Simulation summary

* PtS2 in P-3m1: rev-vdW-DF2 mean atomic volume 18.6 Å³/atom; vs measured: volume = 18.26 Å³/atom (diffraction)
* Be4TeO7 in F-43m, external pressure of 12 GPa: DFT (PBEsol) mean atomic volume 8.7 Å³/atom; vs measured: Be4TeO7 (F-43m) at ambient pressure: volume = 9.06 Å³/atom (diffraction)
* PtTaRu2 in Fm-3m: DFT (PBE) mean atomic volume 15.4 Å³/atom
* SnSi4CGe4 in R3m: DFT (PBEsol) mean atomic volume 20.3 Å³/atom
* In4GaAl2P7 in R3m: PET-OMAD-S (machine-learned potential) mean atomic volume 23.2 Å³/atom
* wurtzite LiCl, external pressure of 1 GPa: DFT-LDA mean atomic volume 18.5 Å³/atom; vs measured: LiCl (Fm-3m) at ambient pressure: volume = 17.00 Å³/atom (diffraction)
* LiLaHfTiO6 in F-43m, at 10 GPa: PET-MAD-S 1.6 (machine-learned potential) mean atomic volume 11.9 Å³/atom
* NiAgAl2 in R-3m: DFT (PBEsol) mean atomic volume 14.2 Å³/atom